Simulation summary

| Crystal | Space group | Case | Method | Remark | Result | measured |
|---|---|---|---|---|---|---|
| NbCrN2 | P3m1 | - | DFT-PBE | - | electronic DOS in a window of about ±0.2 eV centered on the Fermi energy 0.526 states/eV per atom; mean magnitude of the group velocity on the Fermi surface 3.336 10⁵ m/s; spin polarization near the Fermi level -5.45 %; maximum spin magnetic moment on a single atom 1.718 μ_B | - |
| wurtzite InN | P63mc | at 3 GPa | GFN1-xTB (tight binding) | - | atomic volume 16.8 A^3/atom | InN (P63mc) at ambient pressure: volume 15.39 Å³/atom (diffraction) |
| β-tin Si | I4$_1$/amd | +4.5% uniaxial strain along [110] | DFT-PBEsol | - | electronic DOS in a window of about ±0.2 eV centered on the Fermi energy 0.365 states/eV per atom; mean magnitude of the group velocity on the Fermi surface 12.93 10⁵ m/s; elastic strain energy 13.14 meV per atom; uniaxial stress (+ tensile, − compressive) 5.952 GPa | - |
| 2H-Ge | - | +2.4% biaxial strain in the (10-10) plane | DFT-PBE | - | elastic strain energy 12.03 meV per atom; average in-plane stress (σ$_{xx}$ + σ$_{yy}$)/2 (tensile > 0) 3.173 GPa | - |
| Cr2VAs2I2 | C2/m | +1.6% uniaxial strain along [001] | DFT-PBEsol | - | unit-cell parameter a 13.46 angstrom; lattice parameter b 3.786 angstrom; c lattice constant 6.887 angstrom; mass per unit volume 5.862 g/cm3; avg. NN distance r$_{NN}$ 2.547 angstrom; shortest bond length from As to its first coordination sphere 2.441 angstrom | - |
| NdV$_6$Ge$_5$Si | Cmcm | - | DFT-PBE | - | atomic volume 15.7 A^3/atom | - |
| TlInAsBr | Fmmm | +2% biaxial strain in the (100) plane, other dimensions held | DFT-PBE | - | calculated band gap E$_g$ 0.00 eV | - |
| CaMgSi | P4/nmm | - | PET-OMAD-S (machine-learned potential) | without LO-TO splitting | highest-frequency Γ mode without LO–TO splitting 310 cm⁻¹ | - |